Simulation summary

Calculations on Cs₂Na₂SnSe₄ in No. 72 with PBE yield a cell volume per atom of 37 Å³ per atom. With r2SCAN, we obtain for BaFeF₄ in No. 36 a cell volume per atom of 15 Å³ per atom. In the lab, BaFeF4 (Cmc21) shows a volume of 15.33 Å³/atom (diffraction). Calculations on gamma′-Ni3Al in Pm-3m with PBE yield a cell volume per atom of 11 Å³ per atom. Calculations on YSc(BO₃)₂ in No. 148 with r2SCAN yield a cell volume per atom of 11 Å³ per atom. With r2SCAN, we obtain for Ca₃In₂P₄ in No. 58 a cell volume per atom of 24 Å³ per atom. With r2SCAN+rVV10, we obtain for AuNO₃ in No. 121 a cell volume per atom of 15 Å³ per atom. With r2SCAN, we obtain for GdMg₈Cu in No. 12 a cell volume per atom of 23 Å³ per atom. Calculations on CsXeF2(BF4) in P3m1 with r2SCANh yield a cell volume per atom of 31 Å³ per atom. With r2SCAN+D4, we obtain for BiBr₃ in No. 176 a cell volume per atom of 34 Å³ per atom. In experiments on BiBr3 (C2/m), the volume is 36.37 Å³/atom (diffraction). Calculations on Rb₂NaVO₄ in No. 82 with r2SCAN yield a cell volume per atom of 18 Å³ per atom. With r2SCAN, we obtain for RbSnF₃ in No. 159 a cell volume per atom of 25 Å³ per atom. Measurements on RbSnF3 (P21/c) find a volume of 20.64 Å³/atom (296 K, diffraction). With r2SCAN, we obtain for La₃TaAs₅ in No. 176 (spin-restricted) a cell volume per atom of 24 Å³ per atom. Calculations on Ca₂CrSbO₆ in No. 14 with PBE yield a cell volume per atom of 12 Å³ per atom. With PBE, we obtain for LaRuGe in No. 129 a cell volume per atom of 22 Å³ per atom. Calculations on Sc₂ZrO₂S₂ in No. 194 with r2SCAN yield a cell volume per atom of 15 Å³ per atom. Calculations on SiBO3F in P21 with r2SCAN+rVV10 yield a cell volume per atom of 10 Å³ per atom. Calculations on TaNi in No. 221 with r2SCAN yield a cell volume per atom of 14 Å³ per atom. With PBE, we obtain for KIrS2 in R-3m a cell volume per atom of 20 Å³ per atom. Calculations on HfAuAl in No. 62 with r2SCAN yield a cell volume per atom of 18 Å³ per atom. With r2SCAN+U, we obtain for Sr₇Mn₃F₂₀ in No. 166 a cell volume per atom of 15 Å³ per atom. With r2SCAN, we obtain for Ba₄N₂Se in No. 63 a cell volume per atom of 29 Å³ per atom. With r2SCAN+rVV10, we obtain for Cs₂Tl₅SbF₁₀ in No. 8 a cell volume per atom of 22 Å³ per atom. Calculations on NiVCl6 in R-3 with r2SCAN+rVV10 yield a cell volume per atom of 20 Å³ per atom. Calculations on Os₂CrGe in No. 225 with r2SCAN yield a cell volume per atom of 14 Å³ per atom.